{"formula": "BeCdSe2", "sg": "I-42d", "xc": "r2SCAN", "optical dielectric constant calculated with r2SCAN": 6.14}
{"formula": "NbPbTa (001)", "sg": "P4/nmm", "xc": "r2SCAN", "surface energy σ [J/m2]": 0.20}
{"formula": "orthorhombic lanthanum tantalate", "xc": "r2SCAN", "optical dielectric constant": 4.69, "min. optical phonon freq. (Γ point) [1/cm]": 54, "ω_max(Γ) with LO–TO splitting [1/cm]": 851, "mean infrared-active phonon frequency [1/cm]": 120, "experimental value": "LaTaO4 (monoclinic P21/c): electronic permittivity 4.63 (ceramic, 300 K, infrared reflectivity fit)"}
{"formula": "FISn2Sr5", "sg": "I4/mcm", "xc": "r2SCAN", "density ρ [g/cm^3]": 4.22, "energy relative to the most stable decomposition products [meV per atom]": 93, "cohesive energy (E_coh) [eV per atom]": 3.42, "DOS at the Fermi level [per eV per atom]": 0.01}
{"formula": "MnP-type rhodium silicide (010)", "xc": "r2SCAN", "surface energy σ [J/m2]": 1.88}
{"formula": "K3Sr2Ca2Bi3F20", "sg": "Cmmm", "xc": "r²SCAN+U, scaled to measurement", "Mn²⁺ emission energy (r2SCAN+U) [eV]": 2.10}
{"formula": "Sr4Sc13Hf6In5C8O4", "sg": "I4/mmm", "xc": "r2SCAN", "net spin moment [μB per atom]": 0.00}
{"formula": "A15 Mo3Sn (211)", "xc": "r2SCAN", "work function Φ [eV]": 4.30}
{"formula": "Nb8O21Pb", "sg": "P2/c", "xc": "HSE06", "calculated smallest direct gap [eV]": 3.94, "calculated band gap with SOC [eV]": 3.79}
{"formula": "Tl4TiO4", "sg": "I-4", "xc": "DD-r²SCANH with spin-orbit coupling", "smallest vertical gap relative to the band gap Eg, both from DD-r2SCANH [eV]": 0.22}
{"formula": "Ni2SbTe2", "sg": "P63/mmc", "xc": "r2SCAN", "atomic volume [A^3/atom]": 21.7, "experimental value": "volume 20.63 Å³/atom (diffraction)"}
{"formula": "La17Se24", "sg": "P1", "xc": "r2SCAN", "density ρ [g/cm^3]": 6.23, "energy relative to the most stable decomposition products [meV per atom]": 12, "cohesive energy (E_coh) [eV per atom]": 5.43, "DOS at the Fermi level [per eV per atom]": 0.61}
{"formula": "Ca3MoO6", "sg": "R-3c", "case": "element: Li", "xc": "r²SCAN+U", "Li insertion capacity [mAh/g]": 42}
{"formula": "Zn11Fe4PtI32", "sg": "P1", "xc": "HSE06", "calculated smallest direct gap [eV]": 2.24}
{"formula": "Li2O16Sc2TeW3", "sg": "P2", "xc": "r2SCAN", "optical dielectric constant calculated with r2SCAN": 4.40}
{"formula": "O17V7Zn", "sg": "P2", "xc": "r²SCAN+U", "remark": "the magnetic order is undecided", "maximum atomic magnetic moment μ_max [μB]": 0.67, "Js [T]": 0.09, "energy of the lowest non-ferromagnetic order relative to the ferromagnetic state [meV per magnetic atom]": -1}
{"formula": "AgBe2InTe4", "sg": "I-42m", "xc": "HSE06+D3", "E_form [eV per atom]": -0.32}
{"formula": "Fe2Co3Ga", "sg": "P-3m1", "case": "(11-20) surface", "xc": "r2SCAN", "work function Φ [eV]": 4.78}
{"formula": "chalcopyrite BeCN2", "xc": "the study of doping limits (r²SCAN, against HSE06's band edges)", "p-type dopability limit above the valence band edge [eV]": 0.19, "depth of the n-type pinning level below the bottom of the conduction band [eV]": 1.88}
{"formula": "Cu3Er3Sb4", "sg": "I-43d", "xc": "r2SCAN", "remark": "4f moments left out", "net spin moment [μB per atom]": 0.00}
{"formula": "Cs2Cu4S12Te3", "sg": "R3", "xc": "r²SCAN+rVV10", "atomic volume [A^3/atom]": 29.1}
{"formula": "K3O4Pt (10-1)", "sg": "C2/m", "xc": "r2SCAN", "remark": "perhaps lowered by a distortion", "surface energy σ [J/m2]": 0.24}
{"formula": "HfO3Zn", "sg": "R3c", "xc": "r2SCAN", "density ρ [g/cm^3]": 8.40, "energy relative to the most stable decomposition products [meV per atom]": 70, "cohesive energy (E_coh) [eV per atom]": 6.14}
{"formula": "Cl6LuTm", "sg": "R-3", "xc": "r2SCAN", "atomic volume [A^3/atom]": 27.1}
{"formula": "Cr23C6-type Fe23B6", "sg": "Fm-3m", "xc": "r2SCAN", "density ρ [g/cm^3]": 7.39, "energy relative to the most stable decomposition products [meV per atom]": 33, "cohesive energy (E_coh) [eV per atom]": 5.10, "DOS at the Fermi level [per eV per atom]": 0.51, "experimental value": "density 7.38 g/cm³ (cubic)"}
{"formula": "NbO5V", "sg": "P21/m", "xc": "r²SCAN+rVV10", "modulus of rigidity (G) [GPa]": 43, "modulus of elasticity in tension [GPa]": 105}
{"formula": "strontium hafnate (SrHfO3)", "sg": "Pnma", "case": "(001)-oriented surface, against: GaN", "xc": "HSE06, as a correction to r²SCAN", "remark": "from the mean of two faces 1.7 eV apart; about 1.9 eV more on a face of like energy", "IP (HSE06) [eV]": 5.88, "E_vac − EC (HSE06) [eV]": 0.03}
{"formula": "La3Sb5Zr", "sg": "P63/mcm", "xc": "r²SCAN+rVV10", "net spin moment [μB per atom]": 0.00}
{"formula": "BiGeN2Zr6", "sg": "Pmmn", "xc": "PBEsol", "atomic volume [A^3/atom]": 17.5}
{"formula": "Al5As3S2Se", "sg": "Pmc21", "xc": "HSE06", "calculated electronic band gap [eV]": 3.13}
{"formula": "CuIn6Rh5 (11-20)", "sg": "P-3m1", "xc": "r²SCAN+rVV10", "surface energy σ [J/m2]": 1.40}
{"formula": "La2NaTh3", "sg": "P-3m1", "case": "face: (0 0 1)", "xc": "r2SCAN", "{0001} Wulff area fraction [%]": 46}